How well do first-principles methods describe C5H6N4O5 (P21/c)?

Volume. Calculations give 9.04 Å³/atom with r²SCAN+rVV10. In the lab it is 9.75 Å³/atom (296 K, diffraction).